{"compound": "Ir3Te5Se", "space_group": "Cm", "system": "(010) biaxial strain, ε = -0.8%", "method": "PET-MAD-S 1.6 (machine-learned potential)", "mean atomic volume [Å3/atom]": 23.3}
{"compound": "tungsten hemiboride", "space_group": "Pbcn", "method": "PET-OMat-S (machine-learned potential)", "mean atomic volume [Å3/atom]": 13.2, "experiment": "W2B (I4/mcm): volume = 12.26 Å³/atom (diffraction)"}
{"compound": "In6PAs3Sb2", "space_group": "P3m1", "system": "(0001) biaxial strain, ε = -2.4%", "method": "PBE", "mean atomic volume [Å3/atom]": 30.0}
{"compound": "Co3NiGeSi3", "space_group": "R3", "method": "PBE", "mean atomic volume [Å3/atom]": 11.4}
{"compound": "MnP-type iridium monosilicide", "method": "LDA", "mean atomic volume [Å3/atom]": 13.8, "experiment": "volume = 13.99 Å³/atom (diffraction)"}
{"compound": "B20 nickel monosilicide", "method": "MACE-MPA-0 (machine-learned potential)", "mean atomic volume [Å3/atom]": 11.2, "experiment": "NiSi (Pnma): volume = 12.10 Å³/atom (diffraction)"}
{"compound": "PbAuOF", "space_group": "P4/nmm", "method": "PBE", "mean atomic volume [Å3/atom]": 16.3}
{"compound": "quicksilver", "space_group": "P6/mmm", "method": "SCAN", "mean atomic volume [Å3/atom]": 27.1, "experiment": "Hg (P21/c): volume = 45.13 Å³/atom (diffraction)"}
{"compound": "B3 silver monobromide", "method": "PBE+D3", "mean atomic volume [Å3/atom]": 29.9, "experiment": "AgBr (Fm-3m): volume = 24.04 Å³/atom (diffraction)"}
{"compound": "rock-salt hafnium(III) nitride", "space_group": "Fm-3m", "method": "LDA", "mean atomic volume [Å3/atom]": 11.2, "experiment": "volume = 11.53 Å³/atom (diffraction)"}
{"compound": "H2NiO2", "space_group": "P-3m1", "system": "+1.5% biaxial strain in the (0001) plane", "method": "rev-vdW-DF2", "mean atomic volume [Å3/atom]": 7.7, "experiment": "unstrained H2NiO2 (P-3m1): volume = 7.80 Å³/atom (293 K, diffraction)"}
{"compound": "Ta2Se8I", "space_group": "I422", "system": "(001) biaxial strain, ε = -0.8%", "method": "PET-OMat-S (machine-learned potential)", "mean atomic volume [Å3/atom]": 28.0}
{"compound": "Ta7W", "space_group": "Im-3m", "method": "MACE-MPA-0 (machine-learned potential)", "mean atomic volume [Å3/atom]": 17.9}
{"compound": "HfW2TiO8", "space_group": "Cmmm", "system": "+1% uniaxial strain along [001]", "method": "r²SCAN", "mean atomic volume [Å3/atom]": 11.4}
{"compound": "MnFeNi", "space_group": "P3m1", "method": "PBEsol", "mean atomic volume [Å3/atom]": 10.2}
{"compound": "K3TaNb2O9", "space_group": "Cmmm", "method": "MACE-MPA-0 (machine-learned potential)", "mean atomic volume [Å3/atom]": 13.3}